1. MnPtSb (space group F-43m), (110) surface, 4.4 Å film: PBEsol total magnetic moment per atom 1.4 μ_B/atom
2. hexagonal magnesium manganese germanide (MgMn$_{6}$Ge$_{6}$) (space group P6/mmm): LDA total magnetic moment per atom 0.9 μ_B/atom [measured: saturation moment per atom = 0.9385 μB (polycrystal, in a saturating field, 5 K, magnetisation at 9 T)]
3. CrGaS2Br2 (space group Pmm2), sheet, 2 layers: rev-vdW-DF2 total magnetic moment per atom 0.5 μ_B/atom
4. trigonal intermetallic FeCoNi (space group P3m1): LDA total magnetic moment per atom 1.5 μ_B/atom [measured: Fe0.333Co0.333Ni0.333 (alloy, Fm-3m): saturation moment per atom = 1.702 μB (5 K, SQUID magnetometry)]
5. hexagonal intermetallic NiFe (space group P$\bar{6}$m2): LDA total magnetic moment per atom 1.5 μ_B/atom [measured: Fe0.5Ni0.5 (alloy, Fm-3m): saturation moment per atom = 1.65 μB (magnetisation)]
6. Y3ErNi4Sb4 (space group P-43m): PBEsol total magnetic moment per atom 0.2 μ_B/atom
7. MnPS3 (space group C2/m), sheet, 2 layers: rVV10 (remark: not the ground state) total magnetic moment per atom 1.0 μ_B/atom
8. tetragonal europium iron arsenide (EuFe$_{2}$As$_{2}$) (space group I4/mmm), (101)-oriented surface, slab thickness = 11.0 Å: PBEsol total magnetic moment per atom 1.7 μ_B/atom
9. CoPd (space group R-3m), (11-20) surface, 8.0 Å film: PBEsol total magnetic moment per atom 1.2 μ_B/atom
10. tetragonal cerium silver copper germanide (CeAgCuGe$_{2}$) (space group I$\bar{4}$m2), (100)-oriented surface, slab thickness = 4.2 Å: PBEsol total magnetic moment per atom 0.2 μ_B/atom
11. orthorhombic yttrium manganese aluminum antimonide (Y$_{2}$Mn$_{2}$AlSb) (space group Amm2), (010)-oriented surface, slab thickness = 7.9 Å: PBEsol total magnetic moment per atom 0.8 μ_B/atom
12. tetragonal intermetallic MnNiAl$_{2}$ (space group P4/mmm), (110)-oriented surface, slab thickness = 9.9 Å: LDA total magnetic moment per atom 0.6 μ_B/atom